BaCdCu₂P₂ (space group No. 164) | GGA-PBEsol | V/N: 19 Å³ per atom
KYSe₂ (space group No. 12) | r²SCAN | V/N: 29 Å³ per atom
BaSrBiSbO₆ (space group No. 8) | DFT-LDA | V/N: 15 Å³ per atom
Ru₂IrCuAl₂ (space group No. 22) | GGA-PBEsol | V/N: 14 Å³ per atom
Al4Te3SeAt4 (space group P1), at 2 GPa | HSE06+D3 | V/N: 33 Å³ per atom
LiYCl₄ (space group No. 12), +2% uniaxial strain along [010] | rVV10 | V/N: 25 Å³ per atom
ordered GaSi₀.₅Ge₀.₅Te (space group No. 8) | vdW-DF | V/N: 31 Å³ per atom
Na2HgSiSe4 (space group I-42m) | BLYP | V/N: 27 Å³ per atom
BaMgCu₂Al₂ (space group No. 164) | PET-MAD-S 1.6 (machine-learned potential) | V/N: 21 Å³ per atom
CuAl₂AsSe₂ (space group No. 119) | PET-OMat-S (machine-learned potential) | V/N: 23 Å³ per atom
Sr₂Hf₂ZrO₈ (space group No. 12) | MACE-MPA-0 (machine-learned potential) | V/N: 16 Å³ per atom
ordered In₀.₇₅Ga₀.₂₅P₀.₇₅As₀.₂₅ (space group No. 6), at 2 GPa | HSE | V/N: 24 Å³ per atom
ordered MgSn₀.₅Si₀.₅N₂ (space group No. 121), -1.5% uniaxial strain along [100] | r²SCAN+D3(BJ) | V/N: 12 Å³ per atom
ordered IrIn₀.₂Al₀.₈ (space group No. 123) | PET-MAD-S 1.6 (machine-learned potential) | V/N: 14 Å³ per atom
CaInSn₄ (space group No. 12) | HISS (remark: doubtful: it relaxed to a cell whose proportions differ from the given one's by over 8%) | V/N: 28 Å³ per atom
ordered MgSe₀.₂₅Te₀.₇₅ (space group No. 160) | PBEsol+D3 | V/N: 31 Å³ per atom
Co₂NiPt₂Cu (space group No. 139) | HSE | V/N: 13 Å³ per atom
ordered Pd₂In₀.₅Ga₀.₅Al₂ (space group No. 12), at 6 GPa | HSE | V/N: 16 Å³ per atom
zinc-blende HgTe, +1.5% biaxial strain in the (110) plane | vdW-DF3-opt2 | V/N: 36 Å³ per atom; vs experimental value: unstrained HgTe (F-43m): volume 33.50 Å³/atom (diffraction)
Sb₂S₂Se (space group No. 166), at 3 GPa | r²SCAN+D3(BJ) | V/N: 24 Å³ per atom
TaCuCo₄ (space group No. 216) | EAM (force field) | V/N: 12 Å³ per atom
Ni₂GeSb (space group No. 187) | DFT-LDA | V/N: 15 Å³ per atom
Sr₂Se₃ (space group No. 109), at 1 GPa | PET-OMat-S (machine-learned potential) | V/N: 28 Å³ per atom
3R-MoS2 (space group R3m) | r²SCAN+D3(BJ) | V/N: 18 Å³ per atom; vs experimental value: volume 17.73 Å³/atom (diffraction)
CaNiCuSi₂ (space group No. 119) | GGA-PBEsol | V/N: 15 Å³ per atom
TiRuCoGa (space group F-43m), at 4 GPa | HSE | V/N: 13 Å³ per atom
ScGa2AlN4 (space group Amm2) | r²SCAN | V/N: 12 Å³ per atom
PbWO₃ (space group No. 221) | r²SCAN | V/N: 13 Å³ per atom
ordered Mg₀.₅Cd₀.₂₅Zn₀.₂₅S (space group No. 160) | SevenNet-l3i5 (machine-learned potential) | V/N: 23 Å³ per atom
Ru₃As₂ (space group No. 164) | SevenNet-0 (machine-learned potential) | V/N: 16 Å³ per atom
HfTaRh₂ (space group No. 2) | r²SCAN | V/N: 17 Å³ per atom
Nb₅Mo (space group No. 65), -3.6% uniaxial strain along [010] | GGA-PBEsol | V/N: 17 Å³ per atom